Formula & Space group & Case & Functional & Result & measured \\
\hline
hexagonal Si3Ta5 & P6_3/mcm & +2% equibiaxial strain in (0001) & GGA-PBE & strain perpendicular to the (0001) plane -1.037 % & - \\
GePb3 & P-4m2 & at a pressure of 2 GPa & GGA-PBE & average volume per atom 36.3 Å^3/atom & - \\
AuLa & Cmcm & - & GGA-PBEsol & unit-cell parameter a 3.941 Å; b-axis length 11.36 Å; unit-cell parameter c 4.749 Å; calculated density 10.50 g/cm^3; mean nearest-neighbour (NN) spacing 3.104 Å & a = 3.95, b = 11.2, c = 4.78 Å (on the paper's own axes) \\
HfZrO4 & P-4m2 & - & PBE0@PBE & calculated minimum direct energy gap 7.109 eV & - \\
rock-salt InN & Fm-3m & - & r2SCAN+rVV10 & calculated minimum direct energy gap 1.345 eV & InN (P63mc): band gap 0.7 eV (300 K, direct) \\
Al4Te2SeS & P3m1 & +2% uniaxial strain along [1-100] & PBE+D3(BJ) & unit-cell parameter a 3.909 Å; unit-cell parameter c 16.38 Å; calculated density 3.677 g/cm^3; mean nearest-neighbour (NN) spacing 2.520 Å; distance from selenium to the closest atom in its first coordination shell 2.491 Å; first-shell Se bond distance (max.) 2.508 Å & - \\
B3N4Sb & Pmm2 & - & PBE+D3(BJ) & DOS within ~0.2 eV of E_F 0.224 states/eV per atom & - \\
Bi2SeTe2 & R-3m & - & PBE+D3(BJ) & unit-cell parameter a 4.299 Å; unit-cell parameter c 29.72 Å; calculated density 7.879 g/cm^3; mean nearest-neighbour (NN) spacing 3.058 Å & a = 4.307, c = 30.051 Å (tetradymite-type, ordered Te/Se layers, 300 K, hexagonal setting, powder XRD), density 8.08 g/cm³ (kawazulite, calculated from X-ray cell) \\